Computed values

formula; space group; case; method; result; lab value
Nb5Si3C; P63/mcm; -; DFT (r2SCAN); volume 15 Å³ per atom; -
Na2O2; P-62m; -; r2SCAN, for one domain at 0 K; size of the longitudinal piezoelectric coefficient d along c 0.0 pC/N; -
SrSiO3; Pm-3m; -; hybrid DFT (HSE06); calculated least direct gap 5.41 eV; -
NaBeSi; P4/nmm; -; DFT (r2SCAN); "density 1.94 g/cm³; cohesive energy 3.05 eV/atom; states at Fermi level 0.465 per eV per atom"; -
Na₃YF₆; R3; -; a learned potential; height above the crystal of the lowest other structure that a search finds, as a learned potential, and not DFT, relaxes both -20 meV per atom; -
Cs₂SiTe₃; C2/m; -; hybrid DFT (HSE06); calculated band gap 1.8 eV; -
K₃TlF₄; R3m; -; r2SCAN, harmonic; "lowest optical phonon at Γ (negative if imaginary) by r2SCAN 32 cm⁻¹; highest phonon at Γ without the LO shift by r2SCAN 183 cm⁻¹; lowest phonon among the waves that double the cell (negative if imaginary) by r2SCAN 23 cm⁻¹; most imaginary phonon (negative, or 0 if there is none) by r2SCAN 0 cm⁻¹; top of the phonon spectrum by r2SCAN 309 cm⁻¹; mean phonon frequency by r2SCAN 141 cm⁻¹"; -
KAgC₂; P4/mmm; -; DFT (r2SCAN); volume 24 Å³ per atom; -
Sr₂AcN₂Cl; P3̄m1; -; DFT (r2SCAN); "electronic permittivity 5.33; lowest optical vibration at Γ -9 cm⁻¹; highest vibration at Γ, with the longitudinal shift 453 cm⁻¹"; -
rhombohedral Sb2Te3; R-3m; -; r2SCAN+D4; calculated band gap 0.4 eV; band gap 0.28 eV
SrSn₅; P6/mmm; -; DFT (r2SCAN); net magnetic moment 0.0 μB per atom; -
NaLi₂Sb; Fm3̄m; -; DFT (r2SCAN); formation energy -0.7 eV per atom; -
NbCoB₂; Pnma; -; a learned potential, quasi-harmonic to first order, on a structure that the potential relaxed and DFT didn't; "mean linear thermal expansion at 300 K by a learned potential 6.0 10⁻⁶/K; mean linear thermal expansion from 300 to 1000 K by a learned potential 7.4 10⁻⁶/K; mean Grüneisen parameter at 300 K by a learned potential 1.60; thermal pressure coefficient at 300 K by a learned potential 4.98 MPa/K; thermal expansion along a at 300 K by a learned potential 5.8 10⁻⁶/K; thermal expansion along b at 300 K by a learned potential 5.9 10⁻⁶/K"; -
KCd(NO₂)₃; R3; -; GW (G₀W₀@r2SCAN); calculated band gap 5.7 eV; -
Ca₂CdP₂; Cmc2₁; -; DFT (r2SCAN); bulk modulus 53 GPa; -
RbTlBaCr2O8; R3m; -; r2SCAN+rVV10; formation energy -2.2 eV per atom; -
Sr₃Au₂; R3̄; -; DFT-PBEsol; volume 32 Å³ per atom; volume 32.59 Å³/atom (diffraction)
CsInF₄; Amm2; -; DFT-PBEsol; volume 20 Å³ per atom; -
ScMoGaC; P63mc; -; DFT (r2SCAN); "density 6.39 g/cm³; energy above competing phases 54 meV/atom; cohesive energy 5.52 eV/atom; states at Fermi level 0.43 per eV per atom"; -
orthorhombic Ag₂CrO₄; -; -; r2SCAN+rVV10; "density 5.88 g/cm³; energy above competing phases 9 meV/atom; cohesive energy 4.26 eV/atom"; density 5.625 g/cm³ (298 K)
fluorite-type CuAl₂; -; compare: mixture; RPBE; band gap in RPBE 0.00 eV; CuAl2 (CuAl2 type, I4/mcm): band gap 0 eV (a metal, no gap)
HgSnS₃; C222₁; -; r2SCAN+rVV10; volume 26 Å³ per atom; -
Ca₂LaN₂; P3̄m1; -; DFT-PBEsol; resistivity at 300 K of a square wire 8 nm wide 41.2 μΩ cm; -
CaCoH₃; Pm3̄m; -; DFT-PBEsol; formation energy -0.5 eV per atom; -
LiSbS₂; Pmn2₁; -; hybrid DFT (HSE06); volume 24 Å³ per atom; -
SrPb(BO₃)₂; R3̄; -; DFT (r2SCAN); "highest zone-centre line's slope with pressure 6.21 cm⁻¹ per GPa; highest zone-centre line's Grüneisen parameter 0.51; slope with pressure of the highest Raman-active line 6.57 cm⁻¹ per GPa; least Grüneisen parameter of a zone-centre line above 50 cm⁻¹ -1.45; bulk modulus under hydrostatic pressure 100 GPa; highest vibration at Γ, without the longitudinal shift 1219 cm⁻¹"; -
Pb₂(CO₃)(SeO₃); R3m; -; r2SCAN+rVV10; volume 14 Å³ per atom; -
WPt2; Immm; -; DFT-PBEsol; "density 21.23 g/cm³; states at Fermi level 0.56 per eV per atom"; -
MnFeCoSi; F4̄3m; -; r2SCAN+rVV10; net magnetic moment 1.0 μB per atom; saturation moment per atom 1.025 μB (5 K, SQUID magnetometry)
BN; Immm; -; r2SCAN+D4; formation energy -1.2 eV per atom; BN (phase not stated): formation enthalpy -60.7 kcal/mol (powder, 298 K, combustion calorimetry)
CaY2SnC; P4/mmm; -; DFT (r2SCAN); net magnetic moment 0.0 μB per atom; -
ErAlMoO₆; P312; -; PET-OMat, quasi-harmonic to first order, on a structure that the potential relaxed and DFT didn't; "mean linear thermal expansion at 300 K by a learned potential 5.7 10⁻⁶/K; mean linear thermal expansion from 300 to 1000 K by a learned potential 7.0 10⁻⁶/K; mean Grüneisen parameter at 300 K by a learned potential 0.98; thermal pressure coefficient at 300 K by a learned potential 2.55 MPa/K; thermal expansion along a at 300 K by a learned potential 5.9 10⁻⁶/K; thermal expansion along b at 300 K by a learned potential 5.9 10⁻⁶/K"; -